First-principles data

| compound | symmetry | case | functional | lattice constant a [Å] | lattice constant b [Å] | lattice constant c [Å] | density [g/cm³] | mean distance to the nearest neighbour [Å] | shortest distance from O to its first shell of neighbours [Å] | expt. |
|---|---|---|---|---|---|---|---|---|---|---|
| CaFeSi2O6 | C2/c | (100) biaxial strain, ε = +1% | PBEsol | 9.887 | 8.923 | 5.231 | 3.687 | 1.740 | 1.601 | CaFeSi2O6 (C2/c): a = 9.851, b = 9.021, c = 5.252 Å (powder XRD, on the paper's own axes); unstrained CaFeSi2O6 (hedenbergite, C2/c): density = 3.538 g/cm³ |